According to r2SCAN, tetragonal TiZn5Li2S8 (P-4, No. 81) has a calculated electronic band gap of 0.88 eV. According to r2SCAN, trigonal Dy7As3Se6 (P-31m, No. 162) (remark: 4f levels left out) has a calculated electronic band gap of 0.60 eV. At the HSE06 level, tetragonal AlGa2N3 (I-4m2, No. 119) shows a calculated electronic band gap of 3.72 eV. In experiments on AlGa2N3 (alloy, P63mc), the band gap is 4.09 eV (film, photoluminescence peak). At the r2SCAN level, tetragonal AlNb4Sb2 (I4/mcm, No. 140) shows a calculated electronic band gap of 0.00 eV. According to r2SCAN, tetragonal ZnCd2CuS4 (I-42m, No. 121) has a calculated electronic band gap of 0.00 eV. At the r²SCAN+rVV10 level, monoclinic Bi2Ca9Te6 (P21/c, No. 14) shows a calculated electronic band gap of 1.27 eV. According to HSE06, rhombohedral LuNaTe2 (R-3m, No. 166) has a calculated electronic band gap of 1.88 eV. According to HSE06, Rb4Nb4Mo3O14 (P-6) has a calculated electronic band gap of 1.87 eV. At the r2SCAN level, orthorhombic HfCo2Ge (Pnma, No. 62) shows a calculated electronic band gap of 0.00 eV. According to HSE06, Rb3TlBi4Se8 (R-3m) has a calculated electronic band gap of 1.38 eV. At the r2SCAN level, Zr2TiO6 (P42/mnm) shows a calculated electronic band gap of 2.99 eV. At the r²SCAN+rVV10 level, monoclinic WNbCsO5F2 (P21, No. 4) shows a calculated electronic band gap of 2.62 eV. According to r2SCAN, Li15Hf8N16 (P3m1) has a calculated electronic band gap of 0.00 eV. According to r2SCAN, tetragonal FeMgSr2Si4O12 (I4, No. 79) has a calculated electronic band gap of 2.34 eV. At the r²SCAN+rVV10 level, orthorhombic SnSrO3 (Pnma, No. 62) shows a calculated electronic band gap of 2.67 eV. Experiment gives SnSrO3 (Pnma) a band gap of 4.16 eV. According to HSE06, orthorhombic MgB4 (Pnma, No. 62) has a calculated electronic band gap of 0.66 eV. According to HSE06, cubic Pd16Se7 (I-43m, No. 217) has a calculated electronic band gap of 0.00 eV. At the HSE06 level, monoclinic ReNb3La12O28 (Pm, No. 6) shows a calculated electronic band gap of 1.91 eV. At the HSEsol level, tetragonal CrPb26Se27 (I4/mmm, No. 139) shows a calculated electronic band gap of 1.52 eV. According to DD-r²SCANH with spin-orbit coupling, Cd5ZnO6 (C2/m) has a calculated electronic band gap of 1.49 eV. Experiment gives Cd5ZnO6 (alloy, Fm-3m) a band gap of 1.09 eV (film, ARPES). According to r2SCAN, orthorhombic GaCeO3 (Pnma, No. 62) has a calculated electronic band gap of 0.85 eV. According to r²SCAN+rVV10, Ba2NbO4 (I4/mmm) has a calculated electronic band gap of 0.00 eV. At the HSE06 level, Cs2Na2PbSi11As10P2 (Pm) shows a calculated electronic band gap of 1.60 eV. At the HSE06 level, monoclinic TaAgCs2TeS3 (Cc, No. 9) shows a calculated electronic band gap of 2.94 eV.